Computed values

DFT (PBEsol) predicts that tetragonal cadmium mercury thallium chloride Cd₃HgTl₄Cl₄ (#121) (remark: without LO-TO splitting) has a highest optical phonon frequency at Γ of 113 cm^-1. DFT (PBEsol) predicts that hexagonal Ta-Ru compound Ta₄Ru₃ (#191) has a lowest zone-center optical phonon frequency (negative if imaginary) of 72.41 cm^-1. mBEEF gives tetragonal Co-Pd-Al compound Co₂PdAl₃ (#123) a N(E) within ~0.2 eV of EF of 0.264 states/eV per atom. HSE06 hybrid DFT gives rhombohedral potassium lanthanum thallium iodide K₂LaTlI₆ (#146) a calculated smallest direct gap of 4.058 eV. rMS-RPBEl gives tetragonal Ag₂CdSiSe₄ (#121) a mh* (harmonic average over directions) of 0.746 m0. HSE12s gives orthorhombic Ti-Ta-Cu compound Ti₂TaCu₃ (#47) (on the lattice of Ti2TaAl3) a N(E) within ~0.2 eV of EF of 0.975 states/eV per atom. SCAN gives AlN (P42/mnm) (+3% uniaxial strain along [110], other dimensions held) a calculated smallest direct gap of 4.330 eV. Measurements on AlN (F-43m) find a smallest direct gap of 5.93 eV (film, spectroscopic ellipsometry). rSCAN predicts that Pt2P3N (P21) has an electron effective mass m* of 0.44 m0. DFT (PBEsol) predicts that tetragonal Au-Cu-In-Sn compound Au₂Cu₂InSn (#107) has an average volume per atom of 17.5 Å^3/atom. mBEEF predicts that rhombohedral Si₂Se₃ (#166) (remark: doubtful: it includes the strain energy of another functional's geometry) has a ΔHf of -0.06 eV per atom. RPA@r²SCAN predicts that rock-salt aluminum arsenide (#225) has an energy relative to zinc blende of 354.8 meV per atom. EAM (force field) predicts that Co4Cu5 (I4/mmm) (on the lattice of Co4Pt5) has a lowest zone-center optical phonon frequency (negative if imaginary) of 93.07 cm^-1. r2SCAN meta-GGA predicts that monoclinic W₂GeSi₃ (#5) has a density of 10.54 g/cm³, an avg. NN distance rNN of 2.612 Å, a unit-cell parameter a of 4.600 Å, a unit cell dimension b of 7.962 Å, a cell length c of 5.060 Å and a cell angle beta (conventional cell) of 116.9 degrees. r2SCAN meta-GGA predicts that rhombohedral Ge₃Pb₃C₂ (#160) has a lowest zone-center optical phonon frequency (negative if imaginary) of 20.61 cm^-1. DFT (PBEsol) gives monoclinic Hf-Zr-Pb compound HfZr₃Pb₈ (#8) a density of 11.87 g/cm³, an avg. NN distance rNN of 3.068 Å, a unit-cell parameter a of 8.551 Å, a unit cell dimension b of 8.715 Å, a cell length c of 8.201 Å and a cell angle beta (conventional cell) of 105.0 degrees. r²SCAN+rVV10 predicts that palmierite-type Ba₃Nb₂O₈ (-2% biaxial strain in the (10-10) plane) has an average volume per atom of 16.8 Å^3/atom. Experiment gives unstrained Ba3Nb2O8 (R-3m) a volume of 17.29 Å³/atom (diffraction). HISS predicts that monoclinic Ag-Cu-Sn compound Ag₂CuSn (#10) (on the lattice of Ag2CuAl) has a N(E) within ~0.2 eV of EF of 0.232 states/eV per atom and an average band velocity magnitude at EF of 11.17 10⁵ m/s. LMBJ predicts that w-boron nitride (#186) (+2.4% uniaxial strain along [1-100], other dimensions held) has a calculated energy gap of 6.75 eV. In experiments on unstrained BN (phase not stated), the band gap is 6.4 eV (300 K, indirect). r2SCAN meta-GGA predicts that tetragonal gadolinium titanium oxide Gd₃TiO (#115) (remark: doubtful) has a bulk modulus of 71 GPa. r2SCAN meta-GGA predicts that orthorhombic AlBP₂ (#31) (+0.75% uniaxial strain along [100]) has a first-shell B bond distance (max.) of 2.093 Å and an average lateral strain of -0.097 %. r2SCAN meta-GGA gives tetragonal magnesium nickel oxide MgNiO₂ (#141) (remark: not the ground state) a unit-cell parameter a of 4.194 Å, a cell length c of 8.365 Å, a density of 5.192 g/cm³ and an avg. NN distance rNN of 2.089 Å. DFT (PBEsol) gives monoclinic TlAlPAs (#9) a calculated smallest direct gap of 0.404 eV. DFT (PBEsol) gives cubic francium silver indium chloride Fr₂AgInCl₆ (#225) an electron effective mass m* of 0.26 m0. optB88-vdW predicts that tetragonal Nb-Au compound Nb₃Au₂ (#139) has a ΔHf of -0.18 eV per atom. DFT (PBEsol) predicts that Mg2ScWS6 (R3) has an average volume per atom of 19.4 Å^3/atom. HSE06 hybrid DFT gives orthorhombic Nb-V-Fe compound NbVFe (#74) (+1.2% biaxial strain in the (010) plane) a calculated energy gap of 0.00 eV. GLLB-SC gives rhombohedral GaBAs₂ (#160) (+1% biaxial strain in the (10-10) plane) a calculated energy gap of 0.47 eV. r2SCAN meta-GGA gives Cs4Au2BiSb (Amm2) an average volume per atom of 43.6 Å^3/atom. r²SCAN-L predicts that tetragonal GeSi₃ (#115) (+0.8% uniaxial strain along [100]) has an average volume per atom of 20.8 Å^3/atom. PET-OMat-S (machine-learned potential) gives trigonal NbWSiC₃ (#156) (+1.6% biaxial strain in the (10-10) plane) (remark: without LO-TO splitting) a highest optical phonon frequency at Γ of 690 cm^-1. r²SCAN+rVV10 predicts that NbRuSi (P-6m2) (+3% biaxial strain in the (10-10) plane, other dimensions held) has a N(E) within ~0.2 eV of EF of 0.540 states/eV per atom, an average band velocity magnitude at EF of 5.215 10⁵ m/s, an energy difference ΔE with respect to the unstrained lattice of 40.24 meV per atom and a ⟨σ∥⟩ (tension positive) of 13.57 GPa. r2SCAN meta-GGA predicts that MgHfF6 (R-3) has a ΔHf of -4.00 eV per atom.